Computed values

Li2PdF3Cl [Amm2] / r2SCAN meta-GGA / calculated smallest direct gap 0.606 eV
Y2OH4 [#166] / r2SCAN+D3(BJ) / calculated smallest direct gap 1.611 eV
Rb2HgZnF6 [#225] / vdW-DF-cx / calculated smallest direct gap 2.070 eV
NaRb2TeF [#123] / PBEsol+D3 / calculated smallest direct gap 1.258 eV
BaLa2ZnSe5 [#140], on the lattice of BaLa2ZnS5 / B3LYP / calculated smallest direct gap 1.984 eV
Zn2SSe [#156] / HSE06 hybrid DFT / calculated smallest direct gap 2.682 eV
LaIBr2 [#36] / HISS / calculated smallest direct gap 4.071 eV
In3Al2P2Sb3 [#160], -3% biaxial strain in the (0001) plane / PBEsol0 / calculated smallest direct gap 0.972 eV / energy relative to the unstrained cell 21.63 meV/atom / mean in-plane stress, positive in tension -4.276 GPa
LiTlCl2 [#63], -1.5% biaxial strain in the (010) plane / sX-LDA / calculated smallest direct gap 4.116 eV
hexagonal-diamond germanium [#194] / M06 / calculated smallest direct gap 0.857 eV
LuHBr2 [#194] / r2SCAN+rVV10 / calculated smallest direct gap 4.118 eV
Ca3SnS4 [#47], on the lattice of Ca3GeS4 / HISS / calculated smallest direct gap 0.728 eV
CsNaH2I4 [#97] / DFT (PBEsol) / calculated smallest direct gap 3.005 eV
anti-K2NiF4-type Sr4Sb2O / optB86b-vdW+U / calculated smallest direct gap 1.035 eV
rutile tin dioxide, +2% biaxial strain in the (100) plane, other dimensions held / LC-ωPBE / calculated smallest direct gap 7.870 eV; vs experiment: unstrained SnO2 (P42/mnm): band gap 3.6 eV (bulk)
RbGaPH [#186], on the lattice of RbAlPH / M05-2X / calculated smallest direct gap 4.804 eV
Cd7HgS8 [#156] / HSE06 hybrid DFT / calculated smallest direct gap 1.679 eV
barium indate (Ba2In2O5) [#123] / HSE06 hybrid DFT / calculated smallest direct gap 2.311 eV; vs experiment: Ba2In2O5 (Ima2): optical gap 2.94 eV (at an unstated temperature, by diffuse reflectance spectroscopy, on a polycrystal)
CuPt-ordered InAlP2 [R3m], at 6 GPa / HSE06 hybrid DFT / calculated smallest direct gap 2.846 eV; vs experiment: Al0.5In0.5P (alloy, F-43m): smallest direct gap 2.61 eV (film, 6e+17 carriers per cm³, p-type cladding layer in laser structure, photoreflectance)
B7NP6 [#119], -3.6% uniaxial strain along [001] / B3PW91 / calculated smallest direct gap 1.581 eV
hexagonal lithium iodate, +0.8% biaxial strain in the (0001) plane / PBEsol+D3(BJ) / calculated smallest direct gap 3.836 eV
Ba2TiPdO6 [Fm-3m] / r2SCAN+rVV10 / calculated smallest direct gap 0.818 eV
Mg2BeZnS4 [R3m] / r2SCAN0 / calculated smallest direct gap 5.118 eV
zinc-blende SiGe [F-43m], +1% uniaxial strain along [110], other dimensions held / HSEsol / calculated smallest direct gap 2.369 eV